Simulation summary

We ran r2SCAN+rVV10 on r-boron nitride (at p = 1.5 GPa) and found that its volume is 8.5 Å³/atom. In experiments on BN (F-43m) at ambient pressure, the volume is 5.91 Å³/atom (diffraction).